Within r2SCAN meta-GGA, a two-dimensional structure of niobium(IV) oxide (NbO2) is found to have a DOS within ~0.2 eV of E_F of 0.742 states/eV per atom.

Na4Au3 (Cmmm, no. 65) (-0.5% biaxial strain parallel to (001)) was studied in revPBE, where its DOS within ~0.2 eV of E_F equals 0.249 states/eV per atom.

W4GaAlC2 (P-6m2, no. 187) (+0.5% uniaxial deformation along [0001]) was studied in DFT-LDA, where its DOS within ~0.2 eV of E_F equals 0.556 states/eV per atom.

Within r2SCAN meta-GGA, RuNiAl2 (Cmmm, no. 65) (+2% uniaxial deformation along [100]) is found to have a DOS within ~0.2 eV of E_F of 0.221 states/eV per atom.

Zn6AlBi (R-3m) was studied in DFT (PBE), where its DOS within ~0.2 eV of E_F equals 0.359 states/eV per atom.

CeNi2Ge2 (I4/mmm, no. 139) was studied in DFT (PBEsol) (remark: doubtful), where its DOS within ~0.2 eV of E_F equals 1.484 states/eV per atom.

PtFeCo3Ni3 (P4mm, no. 99) was studied in DFT (PBEsol), where its DOS within ~0.2 eV of E_F equals 0.968 states/eV per atom, its spin polarisation of the electronic states near the Fermi level equals -64.42 % and its maximum atom-resolved spin moment equals 2.741 μ_B.

Within DFT (PBE), Sc2CN (R-3m) is found to have a DOS within ~0.2 eV of E_F of 0.506 states/eV per atom, a mean magnitude of the group velocity on the Fermi surface of 4.115 10⁵ m/s, an arithmetic mean of the Voigt and Reuss shear moduli of 92.72 GPa, a Young's modulus E in the Hill approximation of 236.1 GPa, an elastic modulus C11 of 282.6 GPa and an elastic modulus C12 of 134.8 GPa.

Within PW91, PtNiGe2 (P2_1/m, no. 11) is found to have a DOS within ~0.2 eV of E_F of 0.381 states/eV per atom.

ordered Zr0.5Ti0.5Ge (Pmma, no. 51) (+3% shear deformation between [010] and [001]) was studied in DFT (PBE), where its DOS within ~0.2 eV of E_F equals 0.488 states/eV per atom, its ΔE vs. the undeformed cell equals 1.413 meV/atom and its shear stress equals 0.791 GPa.

Within SCAN, LiCaMg2 (P4/mmm, no. 123) (remark: doubtful) is found to have a DOS within ~0.2 eV of E_F of 0.512 states/eV per atom.

Within PBEsol+D3(BJ), simple cubic elemental bismuth is found to have a DOS within ~0.2 eV of E_F of 0.508 states/eV per atom and a mean magnitude of the group velocity on the Fermi surface of 17.84 10⁵ m/s.

Within DFT-LDA, Mn2PtPd (P4/mmm, no. 123) (remark: not the ground state) is found to have a DOS within ~0.2 eV of E_F of 0.584 states/eV per atom, a mean magnitude of the group velocity on the Fermi surface of 5.401 10⁵ m/s, a spin polarisation of the electronic states near the Fermi level of -41.07 % and a maximum atom-resolved spin moment of 3.865 μ_B. Measurements on it find an ordered moment of 4.093 μB (L1_0 (CuAu-I type), Pt/Pd disordered, for Mn, 296 K, neutron powder diffraction).

Within DFT (PBE), VWO4 (Cmmm, no. 65) (remark: not the ground state) is found to have a DOS within ~0.2 eV of E_F of 0.409 states/eV per atom, a spin polarisation of the electronic states near the Fermi level of 45.94 % and a maximum atom-resolved spin moment of 1.840 μ_B.

Within DFT-LDA, ordered Ta0.5Nb0.5S4 (P422, no. 89) is found to have a DOS within ~0.2 eV of E_F of 0.215 states/eV per atom.

Within r2SCAN+rVV10, InBSb2 (Pmma, no. 51) is found to have a DOS within ~0.2 eV of E_F of 0.288 states/eV per atom.

rock-salt HfN (Fm-3m) was studied in WC, where its DOS within ~0.2 eV of E_F equals 0.302 states/eV per atom and its mean magnitude of the group velocity on the Fermi surface equals 10.96 10⁵ m/s.

InFeO3 (Pm-3m) was studied in PBE+U, where its DOS within ~0.2 eV of E_F equals 0.256 states/eV per atom, its spin polarisation of the electronic states near the Fermi level equals 32.35 % and its maximum atom-resolved spin moment equals 4.052 μ_B.

Within PBE+D3(BJ), ReSSe (P6_3mc, no. 186) (at 3 gigapascals) (remark: doubtful: the k-mesh, or the interpolation on it, may be too coarse) is found to have a DOS within ~0.2 eV of E_F of 0.685 states/eV per atom.

KLaHfFeO6 (F-43m, no. 216) was studied in DFT (PBEsol), where its DOS within ~0.2 eV of E_F equals 0.340 states/eV per atom, its spin polarisation of the electronic states near the Fermi level equals -100 % and its maximum atom-resolved spin moment equals 1.637 μ_B.

ScBN2 (P-6m2, no. 187) was studied in r2SCAN meta-GGA, where its DOS within ~0.2 eV of E_F equals 0.320 states/eV per atom and its mean magnitude of the group velocity on the Fermi surface equals 1.860 10⁵ m/s.

A two-dimensional structure of tantalum(IV) selenide (TaSe2) (uniaxial Δa/a_0 = +3%, with a the shortest lattice vector) was studied in DFT-LDA, where its DOS within ~0.2 eV of E_F equals 0.780 states/eV per atom, its ΔE vs. the undeformed cell equals 8.016 meV/atom and its uniaxial stress as force per unit width (positive for tension) equals 2.454 N/m.

RuSi2 (Fm-3m, no. 225) was studied in r2SCAN meta-GGA, where its DOS within ~0.2 eV of E_F equals 0.688 states/eV per atom and its mean magnitude of the group velocity on the Fermi surface equals 6.134 10⁵ m/s.

Within r2SCAN meta-GGA, Co2PBr (P-6m2, no. 187) (-1% biaxial strain parallel to (0001)) (remark: doubtful) is found to have a DOS within ~0.2 eV of E_F of 0.321 states/eV per atom.

ordered Ge0.5Si2.5C (Pmm2, no. 25) (-0.5% biaxial strain parallel to (001)) was studied in DFT-LDA, where its DOS within ~0.2 eV of E_F equals 0.103 states/eV per atom.

Within LDA (VWN), In2GaTe2Se (Immm, no. 71) (+3% uniaxial deformation along [010]) is found to have a DOS within ~0.2 eV of E_F of 0.364 states/eV per atom.

Within LDA (VWN), NiAl2 (P-3m1, no. 164) is found to have a DOS within ~0.2 eV of E_F of 0.384 states/eV per atom and a mean magnitude of the group velocity on the Fermi surface of 6.362 10⁵ m/s.

Within revPBE, rhombohedral Ni3Se2 (R32) (-1.5% biaxial strain in the (0001) plane) is found to have a DOS within ~0.2 eV of E_F of 0.398 states/eV per atom.

copper(II) oxide (CuO) (P4_2/mmc, no. 131) (-1.5% biaxial strain parallel to (001)) was studied in DFT (PBEsol), where its DOS within ~0.2 eV of E_F equals 0.558 states/eV per atom and its mean magnitude of the group velocity on the Fermi surface equals 2.999 10⁵ m/s.

Within RPBE, TiWN (Cm, no. 8) is found to have a DOS within ~0.2 eV of E_F of 0.369 states/eV per atom.

TiTaWMo (Cmm2, no. 35) (-1.6% biaxial strain parallel to (010)) was studied in revTPSS, where its DOS within ~0.2 eV of E_F equals 1.003 states/eV per atom.

hexagonal close-packed palladium was studied in DFT (PBE), where its DOS within ~0.2 eV of E_F equals 2.319 states/eV per atom and its mean magnitude of the group velocity on the Fermi surface equals 2.508 10⁵ m/s.